hexagonal diamond Si (P63/mmc), (11-20) surface, 9.5 Å film, hydrogen-capped | PW91 | calculated band gap 1.42 eV; vs experiment: bulk Si (4-layer polytype, P63/mmc): band gap 1.2 eV (optical transmission)
HfO8Si3 (C2) | HSE06@PBE | calculated widest gap near the Fermi level 6.899 eV | calculated gap between filled and empty levels 6.899 eV
Si3C2Ge (I-4m2), (100) surface, 4.9 Å film | PBEsol | density of states within about 0.2 eV of the Fermi level 0.308 states/eV per atom
InNaS2 (R-3m), As replacing S (AsS), site fraction 1/14 | PBE (remark: doubtful: it includes the strain energy of another functional's geometry) | substitution energy 2.54 eV
CoGe4Ni6PdSi4 (Cm) | rSCAN | density of states within about 0.4 eV of the Fermi level 0.309 states/eV per atom
Li2MoO4V (C2/m) | PBEsol | formation energy -2.11 eV per atom
Ba3O5Sn (I4/mcm) | rigid-ion Morse (force field) | bulk modulus 52 GPa
La2S3Y (Immm) | PET-OMAD-S (machine-learned potential) | formation energy -2.08 eV per atom
GeO4V (Cmmm), (010) surface plane, film thickness 9.7 Å | MACE-MPA-0 (machine-learned potential) | surface energy 0.59 J/m²
ordered Cd0.125Hg0.625Zn0.25S0.5Se0.5 (Amm2) | PBE0 (remark: doubtful: it includes the strain energy of another functional's geometry) | energy of mixing from Cd3ZnS2Se2 and Hg3ZnS2Se2 in the Pmm2 structure -7.273 meV/atom
ordered Ge0.25Sn0.75O2 (P2/m) | PBEsol | mean distance from Sn to its 6 nearest neighbours 2.058 Å
SiTi (Cmmm), (010) surface plane, film thickness 8.4 Å | PBEsol (remark: doubtful: it includes the strain energy of another functional's geometry) | surface energy 1.41 J/m²
BaAlSi (P-6m2) | r2SCAN | density of states within about 0.4 eV of the Fermi level 0.478 states/eV per atom
ordered Ta0.25Nb0.75C (Pm-3m) | PBE | bulk modulus 308 GPa
kyanite (Al2O5Si), neutral Si-site vacancy (VSi) (site 1 of 2), 32-atom supercell, referenced to the pure elements | PBEsol | formation energy 15.22 eV
YSc2N3 (I4/mmm), (110) surface, 9.3 Å film | SevenNet-l3i5 (machine-learned potential) | surface energy 0.86 J/m²
ordered InSe0.5S0.5 (P3m1), sheet, 1L | PBE+D3(BJ) | electron effective mass 0.22 electron masses
Hf3O8W (P-4m2) | LDA | volume 10.2 Å³ per atom
trigonal Te (P3221), I substituting for Te, 1 in 27 | PBE+D3 | substitution energy -0.09 eV
LiCl (P63mc), (11-20) surface, 13.7 Å film | PBE | ionization energy 7.58 eV
tetragonal FeZr2, (101) surface plane, film thickness 10.4 Å | LDA (remark: doubtful: it includes the strain energy of another functional's geometry) | surface energy 2.11 J/m²
VSnS3Se (P21/m) | revPBE | density of states within about 0.4 eV of the Fermi level 0.562 states/eV per atom | spin polarisation near the Fermi level 50.64 % | largest spin moment on one atom 0.940 μB
Ho3N4Y (Pm-3m) | PET-OMat-S (machine-learned potential) | formation energy -1.80 eV per atom
Hf2Se6Zr (P-3m1) | HSE06@PBE | calculated widest gap near the Fermi level 0.935 eV | calculated gap between filled and empty levels 0.935 eV